LDA run on SbInSe2Te (R3m, No. 160) (remark: doubtful: the gap is so narrow that the bands may be crossed or inverted) finished: computed minimum vertical band gap = 0.256 eV
GGA-PBEsol run on LiBeBi (P4/nmm, No. 129) finished: computed minimum vertical band gap = 0.455 eV
rev-vdW-DF2 run on aluminum nitride (AlN), two-dimensional crystal, -0.8% in-plane biaxial strain finished: computed minimum vertical band gap = 3.502 eV
PBE+D3(BJ) run on HgFI (P-4m2, No. 115) finished: computed minimum vertical band gap = 0.602 eV
r²SCANh run on In4GaAlAs6 (Cm, No. 8), pressurized to 4 GPa finished: computed minimum vertical band gap = 1.260 eV
HSE06@PBE run on CsBrF (I4/mmm), -1.5% biaxial strain in the (001) plane finished: computed minimum vertical band gap = 3.836 eV
HSE run on TaVO5 (I4mm, No. 107) finished: computed minimum vertical band gap = 1.375 eV
HSE run on KLiSe (P4/nmm), +1.6% uniaxial strain along [100], other dimensions held finished: computed minimum vertical band gap = 3.579 eV
HSE06@PBE run on KNaPt4Se3S3 (Cm, No. 8), (001) biaxial strain, ε = -0.8% finished: computed minimum vertical band gap = 1.799 eV
PBE0@PBE run on rutile-type silica, under uniaxial strain of +3% in the [110] direction finished: computed minimum vertical band gap = 7.955 eV; vs experiment: unstrained SiO2 (P42/mnm): optical gap = 8.75 eV (single crystal, 290 K, optical absorption threshold)
GW (G₀W₀@PBE) run on Be2YN2Cl (P-6m2, No. 187), (0001) biaxial strain, ε = -1.6% finished: computed minimum vertical band gap = 3.131 eV
HSE run on ZrSSe (P3m1, No. 156) finished: computed minimum vertical band gap = 2.072 eV
HSE06@PBE run on LuAl3O6 (R3, No. 146) finished: computed minimum vertical band gap = 7.226 eV
r²SCAN run on wurtzite gallium phosphide finished: computed minimum vertical band gap = 1.734 eV; vs experiment: GaP (wurtzite, P63mc): band gap = 2.13 eV (nanostructure, 4 K)
GLLB-SC run on HfTi3O8 (Immm), +1.5% biaxial strain in the (001) plane finished: computed minimum vertical band gap = 4.087 eV
HSE06@PBE run on MgZn3O4 (Cc, No. 9), (001) biaxial strain, ε = -1% finished: computed minimum vertical band gap = 3.157 eV; vs experiment: MgZn3O4 (alloy, P63mc): band gap = 3.83 eV (film, optical absorption)
LDA+SOC run on gray selenium, +1% equibiaxial strain in (0001), other strain components zero finished: computed minimum vertical band gap = 0.821 eV; vs experiment: unstrained Se (P3221): smallest direct gap = 1.95 eV (at an unstated temperature)
HSE run on InSc2AlO6 (R3, No. 146), (0001) biaxial strain, ε = +1.5% finished: computed minimum vertical band gap = 5.197 eV
GLLB-SC run on Cd3Zn3S5Se (P3m1, No. 156), under uniaxial strain of +3% in the [11-20] direction finished: computed minimum vertical band gap = 2.276 eV
GLLB-SC run on Mo2S2SeTe (P3m1) finished: computed minimum vertical band gap = 1.444 eV
HSE run on LiCa3MgB3N6 (R-3m, No. 166), +3.6% equibiaxial strain in (0001), other strain components zero finished: computed minimum vertical band gap = 3.507 eV
r²SCAN+rVV10 run on WMo3Se2Te6 (Imm2) finished: computed minimum vertical band gap = 0.758 eV
HSE run on La2YLuO6 (Pm, No. 6), +1.6% equibiaxial strain in (100), other strain components zero finished: computed minimum vertical band gap = 5.548 eV
HSE06@PBE run on NaBeAs (P63/mmc, No. 194), P63mc starting geometry finished: computed minimum vertical band gap = 2.047 eV
GGA-PBE run on In2GaN3 (P3m1, No. 156) (remark: doubtful: the gap is so narrow that the bands may be crossed or inverted) finished: computed minimum vertical band gap = 0.033 eV
HSE06@PBE run on InGaAl2N4 (Pm, No. 6), (010) biaxial strain, ε = -2.4% finished: computed minimum vertical band gap = 3.169 eV
PBE0@PBE run on Cd2SeTe (R3m, No. 160) finished: computed minimum vertical band gap = 1.606 eV
HSE06@PBE run on LaNbSe4 (I41/a, No. 88), (001) biaxial strain, ε = -1% finished: computed minimum vertical band gap = 1.787 eV
HSE06@PBE run on Pb2ZrSnO6 (Pmm2, No. 25), +1% equibiaxial strain in (001), other strain components zero finished: computed minimum vertical band gap = 3.333 eV
GW (G₀W₀@PBE) run on HfZr2TiO8 (C222, No. 21), (001) biaxial strain, ε = -3% finished: computed minimum vertical band gap = 4.653 eV
GGA-PBEsol run on tantalum(V) nitride (Ta3N5) (Imm2, No. 44), (001) biaxial strain, ε = -3% finished: computed minimum vertical band gap = 1.357 eV
GW (G₀W₀@PBE) run on rock-salt sodium bromide, (111) biaxial strain, ε = -0.75% finished: computed minimum vertical band gap = 6.493 eV; vs experiment: unstrained NaBr (NaCl structure, Fm-3m): band gap = 7.5 eV